DFT results

Zn2Sn2Se3Te3 [Cm], two-dimensional (2D) nanosheet, 2-layer stack by PBEsol+D3(BJ) => calculated band gap E_g 0.00 eV
Ga3N2P [P3m1], neutral antisite gallium on the nitrogen sublattice (site 3 of 4), 36 atoms per supercell, pure elements as reference by PBE (remark: doubtful: it includes the strain energy of another functional's geometry) => defect formation enthalpy ΔH_f 4.31 eV
alpha-quartz SiO2 [P3121] by PBE (remark: doubtful: it includes the strain energy of another functional's geometry) => ΔE_f -2.68 eV per atom; vs measured: formation enthalpy = -910.6 kJ/mol (298.15 K, CODATA key value)
VW3Ge2Si6 [C2/m], arsenic replacing silicon (next to 1 Ge, 4 Si, 3 V and 2 W), substitution level 1/18 by PBE => DOS near E_F (about ±0.4 eV) 0.244 states/eV per atom
BiSbSeTe2 [R3m], sheet, 3 layers by LDA (remark: doubtful) => ionization energy 5.19 eV
SnGe3Si2N8 [Pm], neutral nitrogen-site vacancy (site 4 of 8), 28 atoms per supercell by LAK (remark: doubtful) => calculated largest eigenvalue gap in the neighborhood of the Fermi level 1.308 eV
Hg3STe2(11-20) surface [P3m1], slab thickness = 6.7 Å by PBEsol => surface energy per unit area 0.17 J m-2
Li4Mg [C2/m] by PBEsol => shortest interatomic distance d_min 2.795 Å
RuIr [P-6m2], iron replacing ruthenium, Fe doping level: 8.33% by PBEsol => DOS near E_F (about ±0.4 eV) 0.946 states/eV per atom, degree of spin polarisation around E_F 1.72 %, net spin magnetic moment per cell 2.274 μ_B, maximum atom-resolved spin moment 2.258 μ_B
ZrTiW12 [Cmmm] by PBEsol => ΔE_f 0.01 eV per atom
Si2CGe [R3m], B substituting for C (site 2 of 2), 1 in 8 by PBEsol => lattice parameter along the a axis 3.414 Å, c-axis lattice parameter 36.04 Å, avg. dopant–NN distance (4 neighbors) 2.027 Å, volume change per atom 1.252 %
arsenopyrite-type RuSbS(001) surface, slab thickness = 5.7 Å by PBEsol => average distance from each atom to its closest neighbor 2.380 Å, slab thickness between the outermost nuclei 3.978 Å, shortest interatomic distance d_min 2.279 Å
Zn5S4Se(010) surface [Cm], slab thickness = 3.8 Å by GLLB-SC => calculated minimum direct band gap 4.837 eV
Al2SiO5 [Cmcm] by HSE06@PBE => calculated band gap E_g 7.54 eV; vs measured: Al2SiO5 (Pnma): band gap = 9.1 eV (single crystal, XPS valence edge plus core-level electron energy loss onset)
L12-ordered Fe3Pt(111) surface, slab thickness = 10.6 Å by PBEsol => calculated band gap E_g 0.00 eV
Ca2AuAgSb4 [P-4m2], neutral antisite calcium on the antimony sublattice (site 1 of 3), 32 atoms per supercell by r2SCAN => DOS near E_F (about ±0.4 eV) 0.452 states/eV per atom
Sn2Ge3Si3 [P1] by PBE => DOS near E_F (about ±0.4 eV) 0.066 states/eV per atom
diamond cubic Si [Fd-3m], Ga substituting for Si, 1 in 54 by r2SCAN (remark: doubtful: it includes the strain energy of another functional's geometry) => substitutional energy 0.70 eV
tetragonal scheelite BiVO4 [I41/a], chlorine replacing oxygen, Cl doping level: 12.5% by r2SCAN+rVV10 (remark: doubtful: differences from other cells or methods may come from unequal k-meshes, smearings or other settings) => maximum atom-resolved spin moment 0.678 μ_B
orthorhombic NiSi(001) surface [Pnma], slab thickness = 13.8 Å by PET-OMat-S (machine-learned potential) => surface energy per unit area 1.80 J m-2
FePdSi4(11-20) surface [R-3m], slab thickness = 3.8 Å by PBEsol => DOS near E_F (about ±0.2 eV) 0.521 states/eV per atom, degree of spin polarisation around E_F -24.37 %, maximum atom-resolved spin moment 0.817 μ_B
rock-salt TiN, neutral titanium-site vacancy, 32-atom simulation cell, Ti-rich chemical potentials by MACE-MPA-0 (machine-learned potential) => defect formation enthalpy ΔH_f 3.58 eV
LaLuO3, thin film exposing the (11-20) face, around 8 Å in thickness, indices relative to the ordered structure's axes by vdW-DF-cx => ionization energy 4.31 eV
TaWS4 [P-6m2], arsenic replacing sulfur (next to 3 Ta), substitution level 1/16 by PBEsol (remark: doubtful: it includes the strain energy of another functional's geometry) => substitutional energy 2.43 eV